| compound | symmetry | case | method | result | expt. |
|---|---|---|---|---|---|
| Li2Sm2CuAs3 | P63mc, hexagonal | temperature: 300 | Boltzmann equation in PET-OMat, on a structure that the potential relaxed and DFT didn't | orientationally averaged κph at room temperature from the BTE with MLIP force constants 3.40 W m-1 K-1; κph at room temperature along the most thermally conductive direction, from the BTE using a machine learning potential (MLP) 4.32 W m-1 K-1; lattice thermal conductivity along the least conductive direction at room temperature (BTE, machine-learned potential) 1.58 W m-1 K-1; MLIP-based Boltzmann-transport lattice thermal conductivity anisotropy (highest/lowest direction) at room temperature 2.73; average isotopically pure lattice thermal conductivity at room temperature (BTE, machine-learning potential) 3.46 W m-1 K-1; mode-averaged relative phonon linewidth ⟨Γ/ω⟩ (MLFF + BTE, 300 K) 1.8 % | - |
| Cs2RbSbO3 | P213, cubic | temperature: 300 | Boltzmann equation in PET-MAD, on a structure that the potential relaxed and DFT didn't | orientationally averaged κph at room temperature from the BTE with MLIP force constants 0.52 W m-1 K-1; κph at room temperature along the most thermally conductive direction, from the BTE using a machine learning potential (MLP) 0.52 W m-1 K-1; lattice thermal conductivity along the least conductive direction at room temperature (BTE, machine-learned potential) 0.52 W m-1 K-1; average isotopically pure lattice thermal conductivity at room temperature (BTE, machine-learning potential) 0.52 W m-1 K-1; mode-averaged relative phonon linewidth ⟨Γ/ω⟩ (MLFF + BTE, 300 K) 7.1 %; wave-like tunneling fraction of κL at room temperature from the Boltzmann transport equation with a machine learning potential 36 % | - |
| Tl2Cu2TiS4 | C222, orthorhombic | temperature: 300 | Boltzmann equation in PET-MAD, on a structure that the potential relaxed and DFT didn't | orientationally averaged κph at room temperature from the BTE with MLIP force constants 0.58 W m-1 K-1; κph at room temperature along the most thermally conductive direction, from the BTE using a machine learning potential (MLP) 0.81 W m-1 K-1; lattice thermal conductivity along the least conductive direction at room temperature (BTE, machine-learned potential) 0.15 W m-1 K-1; MLIP-based Boltzmann-transport lattice thermal conductivity anisotropy (highest/lowest direction) at room temperature 5.29; average isotopically pure lattice thermal conductivity at room temperature (BTE, machine-learning potential) 0.59 W m-1 K-1; mode-averaged relative phonon linewidth ⟨Γ/ω⟩ (MLFF + BTE, 300 K) 7.0 % | - |
| cobaltite (CoAsS) | - | temperature: 300 | Boltzmann equation in PET-MAD, on a structure that the potential relaxed and DFT didn't | orientationally averaged κph at room temperature from the BTE with MLIP force constants 27.61 W m-1 K-1; κph at room temperature along the most thermally conductive direction, from the BTE using a machine learning potential (MLP) 30.12 W m-1 K-1; lattice thermal conductivity along the least conductive direction at room temperature (BTE, machine-learned potential) 24.79 W m-1 K-1; MLIP-based Boltzmann-transport lattice thermal conductivity anisotropy (highest/lowest direction) at room temperature 1.21; average isotopically pure lattice thermal conductivity at room temperature (BTE, machine-learning potential) 27.74 W m-1 K-1; mode-averaged relative phonon linewidth ⟨Γ/ω⟩ (MLFF + BTE, 300 K) 0.3 % | - |
| BeCrO4 | I-4, tetragonal | temperature: 300 | Boltzmann equation in PET-OMat, on a structure that the potential relaxed and DFT didn't | orientationally averaged κph at room temperature from the BTE with MLIP force constants 4.15 W m-1 K-1; κph at room temperature along the most thermally conductive direction, from the BTE using a machine learning potential (MLP) 4.33 W m-1 K-1; lattice thermal conductivity along the least conductive direction at room temperature (BTE, machine-learned potential) 3.78 W m-1 K-1; MLIP-based Boltzmann-transport lattice thermal conductivity anisotropy (highest/lowest direction) at room temperature 1.15; average isotopically pure lattice thermal conductivity at room temperature (BTE, machine-learning potential) 4.15 W m-1 K-1; mode-averaged relative phonon linewidth ⟨Γ/ω⟩ (MLFF + BTE, 300 K) 3.7 % | - |
| CaPtO3 | Cmcm | temperature: 300 | Boltzmann equation in PET-MAD, on a structure that the potential relaxed and DFT didn't | orientationally averaged κph at room temperature from the BTE with MLIP force constants 27.99 W m-1 K-1; average isotopically pure lattice thermal conductivity at room temperature (BTE, machine-learning potential) 28.43 W m-1 K-1; mode-averaged relative phonon linewidth ⟨Γ/ω⟩ (MLFF + BTE, 300 K) 0.7 %; wave-like tunneling fraction of κL at room temperature from the Boltzmann transport equation with a machine learning potential 1 %; relative contribution of four-phonon processes to the scattering of heat-carrying modes at room temperature, from the Boltzmann transport equation with a machine-learned potential 5 %; Λ50 at room temperature (phonon BTE, MLIP) 48.2 nm | - |
| Li3Cu3N2 | R32 | temperature: 300 | Boltzmann equation in PET-MAD, on a structure that the potential relaxed and DFT didn't | orientationally averaged κph at room temperature from the BTE with MLIP force constants 4.32 W m-1 K-1; κph at room temperature along the most thermally conductive direction, from the BTE using a machine learning potential (MLP) 4.78 W m-1 K-1; lattice thermal conductivity along the least conductive direction at room temperature (BTE, machine-learned potential) 4.10 W m-1 K-1; MLIP-based Boltzmann-transport lattice thermal conductivity anisotropy (highest/lowest direction) at room temperature 1.17; average isotopically pure lattice thermal conductivity at room temperature (BTE, machine-learning potential) 4.40 W m-1 K-1; mode-averaged relative phonon linewidth ⟨Γ/ω⟩ (MLFF + BTE, 300 K) 2.5 % | - |
| CaAl2ThO6 | P21/m, monoclinic | temperature: 300 | Boltzmann equation in PET-MAD, on a structure that the potential relaxed and DFT didn't | orientationally averaged κph at room temperature from the BTE with MLIP force constants 5.77 W m-1 K-1; κph at room temperature along the most thermally conductive direction, from the BTE using a machine learning potential (MLP) 6.26 W m-1 K-1; lattice thermal conductivity along the least conductive direction at room temperature (BTE, machine-learned potential) 5.24 W m-1 K-1; MLIP-based Boltzmann-transport lattice thermal conductivity anisotropy (highest/lowest direction) at room temperature 1.19; average isotopically pure lattice thermal conductivity at room temperature (BTE, machine-learning potential) 5.78 W m-1 K-1; mode-averaged relative phonon linewidth ⟨Γ/ω⟩ (MLFF + BTE, 300 K) 2.3 % | - |
| Ba3GeO | Pnma, orthorhombic | temperature: 300 | Boltzmann equation in PET-MAD, on a structure that the potential relaxed and DFT didn't | orientationally averaged κph at room temperature from the BTE with MLIP force constants 1.14 W m-1 K-1; κph at room temperature along the most thermally conductive direction, from the BTE using a machine learning potential (MLP) 1.25 W m-1 K-1; lattice thermal conductivity along the least conductive direction at room temperature (BTE, machine-learned potential) 1.04 W m-1 K-1; MLIP-based Boltzmann-transport lattice thermal conductivity anisotropy (highest/lowest direction) at room temperature 1.21; average isotopically pure lattice thermal conductivity at room temperature (BTE, machine-learning potential) 1.14 W m-1 K-1; mode-averaged relative phonon linewidth ⟨Γ/ω⟩ (MLFF + BTE, 300 K) 5.5 % | thermal conductivity = 0.77 W/(m K) (polycrystal, 80.4% dense, 300 K, less the electrons' part, laser flash) |
| SrCa2I6 | P312, trigonal | temperature: 300 | Boltzmann equation in PET-MAD, on a structure that the potential relaxed and DFT didn't | orientationally averaged κph at room temperature from the BTE with MLIP force constants 0.58 W m-1 K-1; κph at room temperature along the most thermally conductive direction, from the BTE using a machine learning potential (MLP) 0.64 W m-1 K-1; lattice thermal conductivity along the least conductive direction at room temperature (BTE, machine-learned potential) 0.55 W m-1 K-1; MLIP-based Boltzmann-transport lattice thermal conductivity anisotropy (highest/lowest direction) at room temperature 1.16; average isotopically pure lattice thermal conductivity at room temperature (BTE, machine-learning potential) 0.58 W m-1 K-1; mode-averaged relative phonon linewidth ⟨Γ/ω⟩ (MLFF + BTE, 300 K) 3.7 % | - |
| LaOF | P4/nmm, tetragonal | temperature: 300 | Boltzmann equation in PET-MAD, on a structure that the potential relaxed and DFT didn't | orientationally averaged κph at room temperature from the BTE with MLIP force constants 7.56 W m-1 K-1; κph at room temperature along the most thermally conductive direction, from the BTE using a machine learning potential (MLP) 8.83 W m-1 K-1; lattice thermal conductivity along the least conductive direction at room temperature (BTE, machine-learned potential) 5.03 W m-1 K-1; MLIP-based Boltzmann-transport lattice thermal conductivity anisotropy (highest/lowest direction) at room temperature 1.76; average isotopically pure lattice thermal conductivity at room temperature (BTE, machine-learning potential) 7.56 W m-1 K-1; mode-averaged relative phonon linewidth ⟨Γ/ω⟩ (MLFF + BTE, 300 K) 2.3 % | - |
| LiCaN | Pnma | temperature: 300 | Boltzmann equation in PET-MAD, on a structure that the potential relaxed and DFT didn't | orientationally averaged κph at room temperature from the BTE with MLIP force constants 8.71 W m-1 K-1; κph at room temperature along the most thermally conductive direction, from the BTE using a machine learning potential (MLP) 11.78 W m-1 K-1; lattice thermal conductivity along the least conductive direction at room temperature (BTE, machine-learned potential) 6.55 W m-1 K-1; MLIP-based Boltzmann-transport lattice thermal conductivity anisotropy (highest/lowest direction) at room temperature 1.80; average isotopically pure lattice thermal conductivity at room temperature (BTE, machine-learning potential) 8.84 W m-1 K-1; mode-averaged relative phonon linewidth ⟨Γ/ω⟩ (MLFF + BTE, 300 K) 2.1 % | - |
| Cu2MgTiS4 | P-42m, tetragonal | temperature: 300 | Boltzmann equation in PET-MAD, on a structure that the potential relaxed and DFT didn't | orientationally averaged κph at room temperature from the BTE with MLIP force constants 5.03 W m-1 K-1; κph at room temperature along the most thermally conductive direction, from the BTE using a machine learning potential (MLP) 5.30 W m-1 K-1; lattice thermal conductivity along the least conductive direction at room temperature (BTE, machine-learned potential) 4.47 W m-1 K-1; MLIP-based Boltzmann-transport lattice thermal conductivity anisotropy (highest/lowest direction) at room temperature 1.19; average isotopically pure lattice thermal conductivity at room temperature (BTE, machine-learning potential) 5.07 W m-1 K-1; mode-averaged relative phonon linewidth ⟨Γ/ω⟩ (MLFF + BTE, 300 K) 2.7 % | - |
| LaSbS3 | Pna21, orthorhombic | temperature: 300 | Boltzmann equation in PET-MAD, on a structure that the potential relaxed and DFT didn't | orientationally averaged κph at room temperature from the BTE with MLIP force constants 1.25 W m-1 K-1; κph at room temperature along the most thermally conductive direction, from the BTE using a machine learning potential (MLP) 1.81 W m-1 K-1; lattice thermal conductivity along the least conductive direction at room temperature (BTE, machine-learned potential) 0.90 W m-1 K-1; MLIP-based Boltzmann-transport lattice thermal conductivity anisotropy (highest/lowest direction) at room temperature 2.02; average isotopically pure lattice thermal conductivity at room temperature (BTE, machine-learning potential) 1.25 W m-1 K-1; mode-averaged relative phonon linewidth ⟨Γ/ω⟩ (MLFF + BTE, 300 K) 3.0 % | - |
| Li3LuAs2 | P-3m1, trigonal | temperature: 300 | Boltzmann equation in PET-MAD, on a structure that the potential relaxed and DFT didn't | orientationally averaged κph at room temperature from the BTE with MLIP force constants 3.83 W m-1 K-1; κph at room temperature along the most thermally conductive direction, from the BTE using a machine learning potential (MLP) 4.09 W m-1 K-1; lattice thermal conductivity along the least conductive direction at room temperature (BTE, machine-learned potential) 3.71 W m-1 K-1; MLIP-based Boltzmann-transport lattice thermal conductivity anisotropy (highest/lowest direction) at room temperature 1.10; average isotopically pure lattice thermal conductivity at room temperature (BTE, machine-learning potential) 3.89 W m-1 K-1; mode-averaged relative phonon linewidth ⟨Γ/ω⟩ (MLFF + BTE, 300 K) 2.3 % | - |
| SrGa4As4 | P-3m1, trigonal | temperature: 300, grain: 50 | Boltzmann equation in PET-MAD, on a structure that the potential relaxed and DFT didn't | orientationally averaged κph at room temperature from the BTE with MLIP force constants 10.57 W m-1 K-1; κph at room temperature along the most thermally conductive direction, from the BTE using a machine learning potential (MLP) 11.63 W m-1 K-1; lattice thermal conductivity along the least conductive direction at room temperature (BTE, machine-learned potential) 8.44 W m-1 K-1; MLIP-based Boltzmann-transport lattice thermal conductivity anisotropy (highest/lowest direction) at room temperature 1.38; average isotopically pure lattice thermal conductivity at room temperature (BTE, machine-learning potential) 10.70 W m-1 K-1; mode-averaged relative phonon linewidth ⟨Γ/ω⟩ (MLFF + BTE, 300 K) 0.8 % | - |
| NaZnP | P-6m2, hexagonal | temperature: 300 | Boltzmann equation in PET-OMAD (on a structure that the potential relaxed and DFT didn't) | orientationally averaged κph at room temperature from the BTE with MLIP force constants 3.20 W m-1 K-1; κph at room temperature along the most thermally conductive direction, from the BTE using a machine learning potential (MLP) 4.10 W m-1 K-1; lattice thermal conductivity along the least conductive direction at room temperature (BTE, machine-learned potential) 1.40 W m-1 K-1; MLIP-based Boltzmann-transport lattice thermal conductivity anisotropy (highest/lowest direction) at room temperature 2.86; average isotopically pure lattice thermal conductivity at room temperature (BTE, machine-learning potential) 3.20 W m-1 K-1; mode-averaged relative phonon linewidth ⟨Γ/ω⟩ (MLFF + BTE, 300 K) 3.3 % | - |
| CsYAs4O12 | P-31m, trigonal | temperature: 300 | Boltzmann equation in PET-MAD, on a structure that the potential relaxed and DFT didn't | orientationally averaged κph at room temperature from the BTE with MLIP force constants 6.86 W m-1 K-1; κph at room temperature along the most thermally conductive direction, from the BTE using a machine learning potential (MLP) 9.57 W m-1 K-1; lattice thermal conductivity along the least conductive direction at room temperature (BTE, machine-learned potential) 1.43 W m-1 K-1; MLIP-based Boltzmann-transport lattice thermal conductivity anisotropy (highest/lowest direction) at room temperature 6.68; average isotopically pure lattice thermal conductivity at room temperature (BTE, machine-learning potential) 6.86 W m-1 K-1; mode-averaged relative phonon linewidth ⟨Γ/ω⟩ (MLFF + BTE, 300 K) 1.2 % | - |
| In2Se3 | Cmc21 | temperature: 300 | Boltzmann equation in PET-MAD, on a structure that the potential relaxed and DFT didn't | orientationally averaged κph at room temperature from the BTE with MLIP force constants 2.30 W m-1 K-1; κph at room temperature along the most thermally conductive direction, from the BTE using a machine learning potential (MLP) 2.89 W m-1 K-1; lattice thermal conductivity along the least conductive direction at room temperature (BTE, machine-learned potential) 1.65 W m-1 K-1; MLIP-based Boltzmann-transport lattice thermal conductivity anisotropy (highest/lowest direction) at room temperature 1.75; average isotopically pure lattice thermal conductivity at room temperature (BTE, machine-learning potential) 2.32 W m-1 K-1; mode-averaged relative phonon linewidth ⟨Γ/ω⟩ (MLFF + BTE, 300 K) 1.6 % | In2Se3 (α1, hexagonal): thermal conductivity = 1.05 W/(m K) (300 K, lattice part) |
| ordered CsK0.5Li1.5Sb | R3m, rhombohedral | temperature: 300 | Boltzmann equation in PET-MAD, on a structure that the potential relaxed and DFT didn't | orientationally averaged κph at room temperature from the BTE with MLIP force constants 0.65 W m-1 K-1; κph at room temperature along the most thermally conductive direction, from the BTE using a machine learning potential (MLP) 0.80 W m-1 K-1; lattice thermal conductivity along the least conductive direction at room temperature (BTE, machine-learned potential) 0.35 W m-1 K-1; MLIP-based Boltzmann-transport lattice thermal conductivity anisotropy (highest/lowest direction) at room temperature 2.28; average isotopically pure lattice thermal conductivity at room temperature (BTE, machine-learning potential) 0.69 W m-1 K-1; mode-averaged relative phonon linewidth ⟨Γ/ω⟩ (MLFF + BTE, 300 K) 6.4 % | - |
| TiGeO4 | Cmmm, orthorhombic | temperature: 300 | Boltzmann equation in PET-MAD (on a structure that the potential relaxed and DFT didn't) | orientationally averaged κph at room temperature from the BTE with MLIP force constants 17.90 W m-1 K-1; κph at room temperature along the most thermally conductive direction, from the BTE using a machine learning potential (MLP) 25.00 W m-1 K-1; lattice thermal conductivity along the least conductive direction at room temperature (BTE, machine-learned potential) 13.2 W m-1 K-1; MLIP-based Boltzmann-transport lattice thermal conductivity anisotropy (highest/lowest direction) at room temperature 1.90; average isotopically pure lattice thermal conductivity at room temperature (BTE, machine-learning potential) 18.20 W m-1 K-1; mode-averaged relative phonon linewidth ⟨Γ/ω⟩ (MLFF + BTE, 300 K) 2.5 % | - |
| MgScON | P4/mmm, tetragonal | temperature: 300 | Boltzmann equation in PET-MAD, on a structure that the potential relaxed and DFT didn't | orientationally averaged κph at room temperature from the BTE with MLIP force constants 27.02 W m-1 K-1; κph at room temperature along the most thermally conductive direction, from the BTE using a machine learning potential (MLP) 27.78 W m-1 K-1; lattice thermal conductivity along the least conductive direction at room temperature (BTE, machine-learned potential) 25.49 W m-1 K-1; MLIP-based Boltzmann-transport lattice thermal conductivity anisotropy (highest/lowest direction) at room temperature 1.09; average isotopically pure lattice thermal conductivity at room temperature (BTE, machine-learning potential) 27.61 W m-1 K-1; mode-averaged relative phonon linewidth ⟨Γ/ω⟩ (MLFF + BTE, 300 K) 1.4 % | - |
| LaScS3 | Pnma, orthorhombic | temperature: 300 | Boltzmann equation in PET-MAD, on a structure that the potential relaxed and DFT didn't | orientationally averaged κph at room temperature from the BTE with MLIP force constants 2.95 W m-1 K-1; κph at room temperature along the most thermally conductive direction, from the BTE using a machine learning potential (MLP) 3.08 W m-1 K-1; lattice thermal conductivity along the least conductive direction at room temperature (BTE, machine-learned potential) 2.76 W m-1 K-1; MLIP-based Boltzmann-transport lattice thermal conductivity anisotropy (highest/lowest direction) at room temperature 1.12; average isotopically pure lattice thermal conductivity at room temperature (BTE, machine-learning potential) 2.97 W m-1 K-1; mode-averaged relative phonon linewidth ⟨Γ/ω⟩ (MLFF + BTE, 300 K) 1.8 % | - |
| ThNiPb | F-43m, cubic | temperature: 300 | Boltzmann equation in PET-MAD (on a structure that the potential relaxed and DFT didn't) | orientationally averaged κph at room temperature from the BTE with MLIP force constants 6.60 W m-1 K-1; κph at room temperature along the most thermally conductive direction, from the BTE using a machine learning potential (MLP) 6.60 W m-1 K-1; lattice thermal conductivity along the least conductive direction at room temperature (BTE, machine-learned potential) 6.60 W m-1 K-1; MLIP-based Boltzmann-transport lattice thermal conductivity anisotropy (highest/lowest direction) at room temperature 1.00; average isotopically pure lattice thermal conductivity at room temperature (BTE, machine-learning potential) 6.60 W m-1 K-1; mode-averaged relative phonon linewidth ⟨Γ/ω⟩ (MLFF + BTE, 300 K) 1.7 % | - |